Calculated properties

tetragonal ordered Mg0.5Cd0.5Ag (P4/mmm, #123) | DFT-PBEsol | density 8.181 g/cm3 | nearest-neighbor distance averaged over all atoms 2.864 Å | Mg–neighbour distance averaged over the 8 closest atoms 2.864 Å | Cd–neighbour distance averaged over the 8 closest atoms 2.864 Å
rhombohedral copper scandium oxide | DFT-PBEsol | density 4.627 g/cm3 | nearest-neighbor distance averaged over all atoms 1.891 Å | lattice parameter a 3.207 Å | c 16.98 Å | mean distance between the scandium site and the 6 closest atoms 2.111 Å [measured: a = 3.22, c = 17.099 Å (delafossite)]
hexagonal KCuP (P63/mmc, #194) | DFT (r2SCAN) | density 3.279 g/cm3 | nearest-neighbor distance averaged over all atoms 2.636 Å | lattice parameter a 3.879 Å | c 10.39 Å | mean distance between the copper site and the 3 closest atoms 2.239 Å
tetragonal ordered Sn0.25Si0.75 (P-4m2, #115) | DFT-PBEsol | density 3.626 g/cm3 | nearest-neighbor distance averaged over all atoms 2.433 Å | Sn–neighbour distance averaged over the 4 closest atoms 2.557 Å | Si–neighbour distance averaged over the 4 closest atoms 2.446 Å
trigonal LaAl2Sb2 (P-3m1, #164) | DFT (r2SCAN) | density 5.329 g/cm3 | nearest-neighbor distance averaged over all atoms 2.852 Å | lattice parameter a 4.854 Å | c 6.665 Å | mean distance between the antimony site and the 4 closest atoms 2.788 Å
full-Heusler ScAu2Al | DFT-PBEsol | density 11.23 g/cm3 | nearest-neighbor distance averaged over all atoms 2.818 Å | lattice parameter a 6.508 Å | mean distance between the gold site and the 8 closest atoms 2.818 Å [measured: a = 6.526 Å (polycrystal, powder X-ray diffraction)]
rhombohedral Ta2VB6 (R-3m, #166) | DFT-PBEsol | density 10.19 g/cm3 | nearest-neighbor distance averaged over all atoms 1.953 Å | lattice parameter a 5.289 Å | c 9.643 Å | Ta–neighbour distance averaged over the 12 closest atoms 2.388 Å | V–neighbour distance averaged over the 12 closest atoms 2.381 Å
hexagonal close-packed metallic lithium | DFT-PBEsol | density 0.570 g/cm3 | nearest-neighbor distance averaged over all atoms 3.056 Å | lattice parameter a 3.059 Å | c 4.987 Å | Li–neighbour distance averaged over the 12 closest atoms 3.057 Å [measured: density 0.544 g/cm³ (hcp, 78 K, X-ray diffraction), a = 3.09 Å (hcp)]
tetragonal LaPbTe2 (P4/mmm, #123) | DFT-PBEsol | density 7.456 g/cm3 | nearest-neighbor distance averaged over all atoms 3.214 Å | La–neighbour distance averaged over the 6 closest atoms 3.223 Å | Pb–neighbour distance averaged over the 6 closest atoms 3.223 Å
cubic ordered Cs0.25Rb0.75I (Pm-3m, #221) | DFT-PBEsol | density 3.671 g/cm3 | nearest-neighbor distance averaged over all atoms 3.701 Å | lattice parameter a 7.403 Å | Rb–neighbour distance averaged over the 6 closest atoms 3.701 Å | Cs–neighbour distance averaged over the 6 closest atoms 3.701 Å
hexagonal CaMg2 (P6/mmm, #191) | DFT-PBEsol | density 1.747 g/cm3 | nearest-neighbor distance averaged over all atoms 3.196 Å | lattice parameter a 5.289 Å | c 3.480 Å | mean distance between the magnesium site and the 10 closest atoms 3.369 Å
hexagonal Ta2VN3 (P-6, #174) | DFT-PBEsol | density 12.00 g/cm3 | nearest-neighbor distance averaged over all atoms 2.044 Å | lattice parameter a 5.079 Å | c 2.818 Å | mean distance between the vanadium site and the 6 closest atoms 2.074 Å